Computed values

BaN3Cl in P21/m by r2SCAN => computed minimum direct band gap 4.705 eV
NaIrS2 in P-3m1, no. 164, (10-10) surface plane, 12.6 Å thick layer by PET-MAD-S 1.6+D3(BJ) (machine-learned potential) => surface energy γ 1.16 J/m²
Cu2ZnSnS4 in I-42m, Pt substituting for Zn, 1 in 4 by PBEsol (remark: doubtful: the moment doesn't fit the electron count, so bands are partly filled on this k-mesh) => total spin magnetic moment of the cell 0.666 Bohr magnetons, maximum local spin moment 0.154 Bohr magnetons
hcp metallic silver in P63/mmc, no. 194, (10-11) surface plane, 6.6 Å thick layer by HSE06 => computed band-gap energy 0.00 eV; vs observed: bulk Ag (phase not stated): band gap = 0 eV (a metal, no gap)
KReCl6 in Fm-3m, no. 225 by SevenNet-0 (machine-learned potential) => volume per atom 42.2 Å^3/atom
Y4OsBr4 in C2/c, no. 15, cobalt-for-osmium substitution (Co_Os), on 1 of 4 sublattice sites by r2SCAN+rVV10 (remark: doubtful: it includes the strain energy of another functional's geometry) => substitution energy E_sub 1.35 eV
Pd2In3 in P-3m1, no. 164, platinum-for-palladium substitution (Pt_Pd), on 1 of 12 sublattice sites by HSE06 => near-Fermi-level density of states (DOS, window half-width ≈ 0.4 eV) 0.232 states/eV per atom
CoNi2 in I41/amd, no. 141 by r2SCAN => unit-cell parameter a 3.523 Å, cell parameter along the c axis 20.50 Å, crystallographic density Dx 9.203 g/cm³, mean nearest-neighbor separation 2.429 Å, minimum nearest-neighbour distance 2.407 Å
Mn2FeCo in I4/mmm, (100) surface, 5.2 Å film by PBEsol (remark: doubtful) => surface energy γ 3.26 J/m²
CsTiTe2 in C2/c, no. 15 by PET-OMat-S+D3(BJ) (machine-learned potential) => volume per atom 39.6 Å^3/atom
MnAl in Pm-3m, (110) surface, 6.2 Å film by r2SCAN => surface energy γ 1.50 J/m²
copper(II) metasilicate (CuSiO3) in P21/m, no. 11, nickel-for-copper substitution (Ni_Cu), on 1 of 6 sublattice sites by r2SCAN+rVV10 (remark: not the ground state; doubtful: the run may have ended in a false, metastable or unconverged electronic or spin state) => computed widest band gap in the vicinity of the Fermi level 1.307 eV, computed highest occupied to lowest unoccupied eigenvalue gap 0.599 eV; vs observed: undoped CuSiO3 (dehydrated dioptase, R-3): band gap = 3.52 eV (powder, 300 K, UV-VIS reflectance)